HSE run on BaMg2AgGe (I4mm) (remark: doubtful: it includes the strain energy of another functional's geometry) finished: formation energy = -0.39 eV per atom
r²SCAN run on CaZnSi (P63/mmc, no. 194) finished: formation energy = -0.53 eV per atom
r2SCAN+rVV10 run on Pb6CdSe7 (I4/mmm, no. 139) finished: formation energy = -0.66 eV per atom
RPA@r2SCAN run on LiZnAsO4 (I-4) finished: formation energy = -1.83 eV per atom
HSE run on In3V2NiSe6 (P-62m) finished: formation energy = -0.52 eV per atom
DFT-LDA run on La2PtCuGe2 (P-6m2) finished: formation energy = -0.86 eV per atom
GGA-PBEsol run on ordered Na1.5Li0.5SrO2 (Cm, no. 8) finished: formation energy = -1.90 eV per atom
mBEEF run on TiHfWC3 (Imm2) finished: formation energy = -0.63 eV per atom
r²SCAN run on Ti2ZnAl (I4/mmm) finished: formation energy = -0.34 eV per atom
r2SCAN+rVV10 run on Ru2AlSi (Fm-3m, no. 225) finished: formation energy = -0.76 eV per atom
WC run on LiScSSe (P3m1, no. 156) finished: formation energy = -1.76 eV per atom
DFT-LDA run on ZnY3N (Pmmm) finished: formation energy = -0.91 eV per atom
RPA@PBEsol run on TaCoRh2 (P4/mmm, no. 123) (remark: doubtful: it includes the strain energy of another functional's geometry) finished: formation energy = -0.45 eV per atom
GGA-PBEsol run on Sc6Ni2PdZn3 (Cmmm, no. 65) finished: formation energy = -0.50 eV per atom
vdW-DF-cx run on MgAgZn2 (P4/mmm, no. 123) finished: formation energy = -0.07 eV per atom
optB88-vdW run on AgPb2Br5 (C2/c, no. 15) (remark: doubtful: it includes the strain energy of another functional's geometry) finished: formation energy = -1.06 eV per atom
MACE-MPA-0 (machine-learned potential) run on Zn4SnTe5 (I4/mmm, no. 139) finished: formation energy = -0.20 eV per atom
HSE run on MgV2Rh3 (P4/mmm, no. 123) finished: formation energy = -0.51 eV per atom
DFT-LDA run on CuAgZnGeS4 (I-4, no. 82) finished: formation energy = -0.49 eV per atom
GGA-PBEsol run on Hf3NbC4 (P4/mmm, no. 123) finished: formation energy = -0.92 eV per atom
MACE-MPA-0 (machine-learned potential) run on SrB2SiO6 (R-3) finished: formation energy = -2.83 eV per atom
GGA-PBEsol run on In3Al2N5 (I-4m2) finished: formation energy = -0.55 eV per atom
GGA-PBEsol run on MoNiSi2 (P4/nmm) finished: formation energy = -0.56 eV per atom
PET-OMat-S (machine-learned potential) run on K2CaZnSTe2 (Cm, no. 8) finished: formation energy = -1.13 eV per atom
vdW-DF run on ordered Zr0.5Ti0.5Ni3 (Cmmm, no. 65) finished: formation energy = -0.40 eV per atom
vdW-DF2 run on ordered Sn0.5Ge0.5S0.25Te0.5Se0.25 (Pm, no. 6) finished: formation energy = -0.31 eV per atom
rMS-RPBEl run on Co2RuSn (Fm-3m, no. 225) finished: formation energy = 0.07 eV per atom
HSE06+D3(BJ) run on ordered SiS0.5Te1.5 (Cm, no. 8) finished: formation energy = -0.19 eV per atom
rMS-RPBEl run on Ti2N (P-31m, no. 162) finished: formation energy = -1.19 eV per atom; vs measured: Ti2N (P42/mnm): formation enthalpy -397.4 kJ/mol (handbook value quoted as experimental)
TPSS run on TiNbV2N4 (P3m1, no. 156) finished: formation energy = -1.08 eV per atom
AM05 run on CsInF3 (Fm-3m, no. 225) finished: formation energy = -2.58 eV per atom
vdW-DF2 run on Mg2Sc3Ag (P4/mmm, no. 123) (remark: doubtful: it includes the strain energy of another functional's geometry) finished: formation energy = -0.11 eV per atom